Computed values

Measurements on TiSe2O6 (P21/c) find a volume of 13.75 Å³/atom (diffraction). According to SevenNet-l3i5 (machine-learned potential), monoclinic TiSe2O6 (No. 14) has a V/N of 15.1 Å^3/atom.